metallic lithium (#229) | GGA-PBEsol | density 0.571 g/cm³ | mean distance to the nearest neighbour 2.970 Å | lattice constant a 3.429 Å | mean distance from the Li site to its 8 nearest neighbours 2.970 Å; vs observed: density = 0.534 g/cm³ (bc cubic, 293 K), a = 3.5 Å (bcc, 298 K)
TaIrCo2 (#123) | GGA-PBEsol | density 16.07 g/cm³ | mean distance to the nearest neighbour 2.612 Å | lattice constant a 3.720 Å | lattice constant c 3.668 Å | mean distance from the Ir site to its 12 nearest neighbours 2.618 Å
LiIn (#221) | GGA-PBEsol | density 5.407 g/cm³ | mean distance to the nearest neighbour 2.896 Å | lattice constant a 3.344 Å | mean distance from the In site to its 8 nearest neighbours 2.896 Å; vs observed: LiIn (Fd-3m): density = 5.158 g/cm³ (single crystal, 293 K)
Mg3InC (#221) | GGA-PBEsol | density 3.748 g/cm³ | mean distance to the nearest neighbour 2.413 Å | lattice constant a 4.456 Å | mean distance from the Mg site to its 2 nearest neighbours 2.228 Å
In3Sb2As (P3m1) | GGA-PBEsol | density 5.665 g/cm³ | mean distance to the nearest neighbour 2.726 Å | lattice constant a 4.507 Å | lattice constant c 11.04 Å | mean distance from the Sb site to its 4 nearest neighbours 2.795 Å
SrGaGeH (#156) | GGA-PBEsol | density 5.161 g/cm³ | mean distance to the nearest neighbour 2.110 Å | lattice constant a 4.202 Å | lattice constant c 4.860 Å | mean distance from the Sr site to its 3 nearest neighbours 2.460 Å
NaLiN2O6 (#148) | GGA-PBEsol | density 2.367 g/cm³ | mean distance to the nearest neighbour 1.461 Å | lattice constant a 4.878 Å | lattice constant c 15.73 Å | mean distance from Na to its 6 nearest neighbours 2.398 Å | mean distance from Li to its 6 nearest neighbours 2.124 Å
Zn3NSb (#221) | GGA-PBEsol | density 7.321 g/cm³ | mean distance to the nearest neighbour 2.286 Å | lattice constant a 4.223 Å | mean distance from the Zn site to its 2 nearest neighbours 2.111 Å
Na2HI (#123) | GGA-PBEsol | density 2.672 g/cm³ | mean distance to the nearest neighbour 2.984 Å | mean distance from I to its 6 nearest neighbours 3.001 Å | mean distance from H to its 6 nearest neighbours 3.001 Å
copper dialuminide (#164) | GGA-PBEsol | density 4.536 g/cm³ | mean distance to the nearest neighbour 2.547 Å | lattice constant a 2.832 Å | lattice constant c 6.193 Å | mean distance from the Cu site to its 6 nearest neighbours 2.547 Å; vs observed: CuAl2 (θ, I4/mcm): density = 4.36 g/cm³
NaAsCO (#160) | r²SCAN | density 1.769 g/cm³ | mean distance to the nearest neighbour 1.764 Å | lattice constant a 5.065 Å | lattice constant c 15.96 Å | mean distance from the As site to its first shell of neighbours 1.758 Å
NiCuRu (#156) | GGA-PBEsol | density 10.39 g/cm³ | mean distance to the nearest neighbour 2.502 Å | lattice constant a 2.578 Å | lattice constant c 6.203 Å | mean distance from the Ru site to its 12 nearest neighbours 2.574 Å
CdHgSe2 (#156) | GGA-PBEsol | density 6.822 g/cm³ | mean distance to the nearest neighbour 2.647 Å | lattice constant a 4.329 Å | lattice constant c 7.062 Å | mean distance from the Se site to its 4 nearest neighbours 2.650 Å
Na2ClF (P4/mmm) | GGA-PBEsol | density 2.310 g/cm³ | mean distance to the nearest neighbour 2.612 Å | mean distance from Cl to its 6 nearest neighbours 2.623 Å | mean distance from F to its 6 nearest neighbours 2.623 Å
CuAg3O2 (R-3m) | GGA-PBEsol | density 7.213 g/cm³ | mean distance to the nearest neighbour 1.931 Å | mean distance from Cu to its 2 nearest neighbours 1.799 Å | mean distance from Ag to its 2 nearest neighbours 2.064 Å
copper vanadium selenide (#215) | GGA-PBEsol | density 5.487 g/cm³ | mean distance to the nearest neighbour 2.364 Å | lattice constant a 5.526 Å | mean distance from the V site to its 4 nearest neighbours 2.354 Å; vs observed: a = 5.569 Å (powder)
AgLa (Pm-3m) | GGA-PBEsol | density 7.748 g/cm³ | mean distance to the nearest neighbour 3.251 Å | lattice constant a 3.754 Å | mean distance from the Ag site to its 8 nearest neighbours 3.251 Å; vs observed: a = 3.76 Å (diffraction)
Pb2CdTe3 (#164) | r²SCAN | density 7.738 g/cm³ | mean distance to the nearest neighbour 3.160 Å | lattice constant a 4.516 Å | lattice constant c 11.05 Å | mean distance from the Cd site to its 6 nearest neighbours 3.082 Å
Zn3CdO4 (#221) | GGA-PBEsol | density 7.194 g/cm³ | mean distance to the nearest neighbour 2.207 Å | lattice constant a 4.414 Å | mean distance from Cd to its 6 nearest neighbours 2.207 Å | mean distance from Zn to its 6 nearest neighbours 2.207 Å
LiGa3 (#221) | GGA-PBEsol | density 5.636 g/cm³ | mean distance to the nearest neighbour 2.824 Å | lattice constant a 3.993 Å | mean distance from the Li site to its 12 nearest neighbours 2.824 Å
LiO3Br (#160) | r²SCAN | density 2.774 g/cm³ | mean distance to the nearest neighbour 1.719 Å | lattice constant a 5.584 Å | lattice constant c 8.970 Å | mean distance from the Li site to its 9 nearest neighbours 2.850 Å; vs observed: LiO3Br (phase not stated): density = 3.76 g/cm³ (298 K, X-ray)
cubic boron monoarsenide, (001) in-plane biaxial strain of +1.2% | GGA-PBEsol | density 5.122 g/cm³ | mean distance to the nearest neighbour 2.082 Å | shortest distance from B to its first shell of neighbours 2.082 Å | longest distance from B to its first shell of neighbours 2.082 Å | strain normal to the (001) plane -0.633 %; vs observed: unstrained BAs (zincblende, F-43m): density = 5.22 g/cm³ (300 K)
A15 V3Ge (Pm-3n) | GGA-PBEsol | density 7.183 g/cm³ | mean distance to the nearest neighbour 2.423 Å | lattice constant a 4.706 Å | mean distance from the Ge site to its 12 nearest neighbours 2.631 Å; vs observed: a = 4.759 Å (β-W type)
NaAlSi (#216) | GGA-PBEsol | density 2.129 g/cm³ | mean distance to the nearest neighbour 2.704 Å | lattice constant a 6.245 Å | mean distance from the Na site to its 4 nearest neighbours 2.704 Å
blue gold (AuIn2), uniaxial strain ∥ [001]: +1% | GGA-PBEsol | density 10.10 g/cm³ | mean distance to the nearest neighbour 2.835 Å | shortest distance from Au to its first shell of neighbours 2.835 Å | longest distance from Au to its first shell of neighbours 2.835 Å | mean transverse strain -0.437 %; vs observed: unstrained AuIn2 (Fm-3m): density = 10.3 g/cm³
MgNiP (F-43m) | GGA-PBEsol | density 4.434 g/cm³ | mean distance to the nearest neighbour 2.402 Å | lattice constant a 5.548 Å | mean distance from the P site to its 4 nearest neighbours 2.402 Å
Hf2TiC3 (#164) | GGA-PBEsol | density 10.64 g/cm³ | mean distance to the nearest neighbour 2.243 Å | lattice constant a 3.194 Å | lattice constant c 7.788 Å | mean distance from the Hf site to its 6 nearest neighbours 2.280 Å
Sc2InN3 (I4/mmm) | GGA-PBEsol | density 5.842 g/cm³ | mean distance to the nearest neighbour 2.217 Å | lattice constant a 3.202 Å | lattice constant c 13.69 Å | mean distance from the In site to its 6 nearest neighbours 2.292 Å
ZrTiN2 (R3m) | GGA-PBEsol | density 5.206 g/cm³ | mean distance to the nearest neighbour 2.009 Å | lattice constant a 3.354 Å | lattice constant c 16.42 Å | mean distance from the Zr site to its 4 nearest neighbours 2.118 Å
chalcopyrite copper gallium selenide (#122) | GGA-PBEsol | density 5.616 g/cm³ | mean distance to the nearest neighbour 2.397 Å | lattice constant a 5.575 Å | lattice constant c 11.08 Å | mean distance from the Ga site to its 4 nearest neighbours 2.434 Å; vs observed: density = 5.56 g/cm³ (chalcopyrite), a = 5.618 Å
rock-salt ZrN (Fm-3m), +1.5% uniaxial strain along [110] | GGA-PBEsol | density 7.364 g/cm³ | mean distance to the nearest neighbour 2.272 Å | shortest distance from N to its first shell of neighbours 2.272 Å | longest distance from N to its first shell of neighbours 2.285 Å | mean transverse strain -0.438 %; vs observed: unstrained ZrN (fcc, Fm-3m): density = 7.09 g/cm³
Ga3P2Sb (#119) | GGA-PBEsol | density 4.793 g/cm³ | mean distance to the nearest neighbour 2.423 Å | lattice constant a 4.005 Å | lattice constant c 16.97 Å | mean distance from the P site to its 4 nearest neighbours 2.392 Å